First-principles data

S5Se3Zr4 (space group Pm) | PBE+D3(BJ) | volume: 22.7 A^3/atom
LiPO2 (space group R-3m) | MACE-MPA-0 (machine-learned potential) | volume: 9.7 A^3/atom
Ge3Si5 (space group Amm2) | r2SCAN | volume: 21.0 A^3/atom
NbNi9Ga2 (space group P4/mmm), -1% biaxial strain in the (001) plane | PET-OMat-S (machine-learned potential) | volume: 11.6 A^3/atom
CrCsLiO4 (space group F-43m) | AM05 | volume: 19.2 A^3/atom
SnZnO2 (space group Pm), at 6 GPa | PBE+D3(BJ) | volume: 13.6 A^3/atom
HfSSe (space group P-3m1), at 4 GPa | rev-vdW-DF2 | volume: 21.6 A^3/atom
GeNi2Si (space group Pmc2_1), +1.5% biaxial strain in the (001) plane | PBEsol | volume: 12.7 A^3/atom
O2PdSr (space group P4/mmm), +1% biaxial strain in the (100) plane | PBEsol | volume: 14.0 A^3/atom
AuC6 (space group P6/mmm), at 12 GPa | PBE | volume: 10.6 A^3/atom
AlCoF7Li2 (space group Imma) | PBE+U | volume: 11.5 A^3/atom
PdPt3Sn4Ti4 (space group P-43m) | PBEsol | volume: 19.4 A^3/atom
Mg4SSeTe2 (space group Cm) | PBEsol | volume: 28.5 A^3/atom
In6Se7 (space group P2_1/m) | r2SCAN | volume: 26.4 A^3/atom; vs measured: In6Se7 (P21): volume 25.55 Å³/atom (diffraction)
Al6P5As (space group P-4m2), at 3 GPa | PET-OMat-S (machine-learned potential) | volume: 20.6 A^3/atom
Ca2O6SbTa (space group I4/m) | MACE-MPA-0 (machine-learned potential) | volume: 14.0 A^3/atom
AgLiO (space group Pmmm), at 2.5 GPa | PBEsol | volume: 11.4 A^3/atom
AsCs2IMg (space group Ima2) | PET-OMat-S (machine-learned potential) | volume: 46.5 A^3/atom
CoRh (space group R-3m) | PBEsol | volume: 12.1 A^3/atom
Co3Ge4Ni (space group R3), -0.8% biaxial strain in the (0001) plane | BLYP | volume: 13.8 A^3/atom
Al3O6Sc (space group Cm), +3.6% biaxial strain in the (100) plane | r2SCAN | volume: 10.6 A^3/atom
BAs (space group P63/mmc), -1.5% biaxial strain in the (0001) plane | LDA | volume: 17.0 A^3/atom; vs measured: unstrained BAs (F-43m): volume 13.63 Å³/atom (diffraction)
Ge7Sn (space group Amm2) | PBEsol | volume: 25.8 A^3/atom
Ga2O6PbZn (space group P-6m2) | SevenNet-l3i5 (machine-learned potential) | volume: 12.4 A^3/atom
AlB2 (space group P6/mmm), +0.75% biaxial strain in the (10-10) plane | PET-OMAD-S (machine-learned potential) | volume: 8.6 A^3/atom
NaAgSe (space group P4/nmm) | PBEsol | volume: 21.2 A^3/atom
BiNa2O6P (space group R-3) | MACE-MPA-0 (machine-learned potential) | volume: 11.6 A^3/atom
InTe (space group P-6m2) | r2SCAN+rVV10 | volume: 35.8 A^3/atom; vs measured: InTe (Fm-3m): volume 29.22 Å³/atom (diffraction)
Sc2InN3 (space group P-3m1) | PBEsol | volume: 11.6 A^3/atom
CaO6PbTi2 (space group P4mm) | SevenNet-l3i5+D3(BJ) (machine-learned potential) | volume: 12.3 A^3/atom
C2GeSi4Sn (space group Pm), Pm order with 71% unlike pairs | GFN1-xTB (tight binding) | volume: 16.6 A^3/atom
BCuS2 (space group R3m) | PET-OMat-S (machine-learned potential) | volume: 14.8 A^3/atom